Simulation summary

SrRuO3 (P6_3mc), under an applied pressure of 5 GPa by vdW-DF3-opt2 -> density of states within about 0.2 eV of the Fermi energy 0.676 states/eV per atom
Pt7Cu (Fm-3m), at 10 GPa by r²SCAN -> density of states within about 0.2 eV of the Fermi energy 1.097 states/eV per atom
K2SnSeTe (P2_1/m) by r²SCAN50 -> computed smallest direct gap 3.326 eV, 50th-percentile optical transition energy 6.122 eV
Ti7Bi (I4/mmm), +3% biaxial strain in the (110) plane by MACE-MPA-0 (machine-learned potential) -> strain-induced change in total energy 21.69 meV atom⁻¹, mean in-plane normal stress in the tension-positive convention 6.098 GPa
L12 NbAl3 by WC -> V/N 16 A^3/atom
L12 PuAl3, +4.5% biaxial strain parallel to (001), zero out-of-plane strain by rVV10 -> magnetization M 0.0 μB per atom
Cs4Pb4I3Cl9 (Pm), (100) biaxial strain, ε = +1% by M05-2X -> computed smallest direct gap 5.966 eV
AgCu2I4 (P-42m), under an applied pressure of 1 GPa by HSE -> density of states within about 0.2 eV of the Fermi energy 0.557 states/eV per atom
MnFeCoNi (R3m), (0001) biaxial strain, ε = +1.5% by MEAM (force field) -> strain-induced change in total energy 4.748 meV atom⁻¹, mean in-plane normal stress in the tension-positive convention 4.274 GPa
B2 FeSi, (111) biaxial strain, ε = +0.5% by r²SCAN+rVV10 (remark: doubtful: the k-mesh, or the interpolation on it, may be too coarse) -> density of states within about 0.2 eV of the Fermi energy 0.279 states/eV per atom, mean Fermi speed 1.521 10⁵ m/s
HfZr2TiO8 (C222) by GW (G0W0 from r²SCAN) -> computed Eg 4.9 eV
NaScTi2O6 (R3), on the lattice of NaScPb2O6 by WC (remark: doubtful) -> effective mass of electrons 2.80 m₀
Cu2HgSiS2TeSe (P1), (001) biaxial strain, ε = -4.5% by GGA-PBEsol -> computed Eg 0.4 eV
MgTiAg4 (Cmmm) by HSE -> density of states within about 0.2 eV of the Fermi energy 0.329 states/eV per atom
Pb3Zn4S3Te4 (R3m) by BEEF-vdW (remark: doubtful: it includes the strain energy of another functional's geometry) -> E_f -0.4 eV atom⁻¹
Cu2C2N2SeS (Pm) by PET-MAD-S 1.6 (machine-learned potential) -> V/N 18 A^3/atom
MgZnIn2 (R-3m) by PET-MAD-S 1.6 (machine-learned potential) -> E_f 0.0 eV atom⁻¹
CdAl2O4 (Imma), +1.5% biaxial strain in the (001) plane by r²SCAN -> directionally averaged hole effective mass (harmonic mean) 1.111 m₀, strain-induced change in total energy 3.947 meV atom⁻¹, mean in-plane normal stress in the tension-positive convention 3.895 GPa
Bi2Ge3O9 (P6_3/m), (0001) biaxial strain, ε = +1.5% by r²SCAN -> V/N 15 A^3/atom; vs experiment: unstrained Bi2Ge3O9 (P63/m): volume = 14.86 Å³/atom (diffraction)
Hf2FeIr2CoGa2 (P-4m2) by GGA-PBEsol -> magnetization M 0.1 μB per atom
V5Si (Cmmm) by GGA-PBEsol -> V/N 13 A^3/atom
Sc8Pt4Cu2ZnCd (P2/m), (001) biaxial strain, ε = -0.8% by r²SCAN+SOC -> density of states within about 0.4 eV of the Fermi energy 0.563 states/eV per atom
Sn3Ge2Si (P3m1), (0001) biaxial strain, ε = +0.75% by GGA-PBEsol -> V/N 28 A^3/atom
VGaF3 (Pm-3m), (001) biaxial strain, ε = +2% by HSE -> computed Eg 1.8 eV